Calculated properties

AlB3N3P (space group Cm), uniaxial [001] strain of -1.5%
functional: PET-OMat-S (machine-learned potential)
energy relative to the unstrained cell: 1.982 meV/atom
uniaxial stress, positive in tension: -4.993 GPa

ordered GaAs0.25Sb0.75 (space group P3m1)
functional: PBEsol
density of states within about 0.2 eV of the Fermi level: 0.039 states/eV per atom

AgBiCl4 (space group C2/m)
functional: optB88-vdW
mean electron mass: 0.76 m_e

GaBNP (space group P-6m2)
functional: PBE+D3(BJ)
lowest optical phonon at the zone centre (negative if imaginary): 26.19 cm⁻¹

cementite-type Cr3C
functional: PET-OMat-S (machine-learned potential)
energy of formation: -0.13 eV/atom

palladium (space group Fm-3m)
functional: r²SCAN
density of states within about 0.2 eV of the Fermi level: 2.050 states/eV per atom
mean Fermi velocity: 2.899 10⁵ m/s

Pb3SnTi2O9 (space group Cm), uniaxial [010] strain of +1%
functional: LDA
remark: doubtful: the cell may not be fully relaxed
computed smallest direct gap: 2.506 eV

ordered CdSe0.8Te0.2 (space group I-4m2)
functional: PET-MAD-S 1.6 (machine-learned potential)
lowest optical phonon at the zone centre (negative if imaginary): 32.91 cm⁻¹

Fe3Co5B4 (space group Amm2), uniaxial [010] strain of +2%
functional: PET-OMat-S (machine-learned potential)
volume: 8.9 Å³/atom

SnGeSiO6 (space group P2)
functional: r²SCAN
computed smallest direct gap: 3.355 eV

KRbCd2F6 (space group Fm-3m)
functional: PET-OMat-S (machine-learned potential)
remark: without LO-TO splitting
top optical phonon: 479 cm-1

zinc metavanadate (space group C2), +0.8% biaxial strain parallel to (001)
functional: PBE
remark: doubtful: this method may have relaxed the cell to another structure than the given one
volume: 14.5 Å³/atom

CuSbS2 (space group R-3m)
functional: SevenNet-0 (machine-learned potential)
remark: without LO-TO splitting
top optical phonon: 249 cm-1
measured: CuSbS2 (chalcostibite, Pnma): highest zone-centre phonon = 335 cm⁻¹ (film, Raman)

In (space group I4/mmm), +2.4% biaxial strain in the (001) plane
functional: PBE+D3(BJ)
volume: 26.9 Å³/atom
measured: unstrained In (I4/mmm): volume = 26.14 Å³/atom (diffraction)

CdSeMoO6, sheet, +3% equibiaxial in-plane strain
functional: LDA
ionization energy: 8.70 eV

HfZrSi2O8 (space group Immm)
functional: PBEsol+U
volume: 10.2 Å³/atom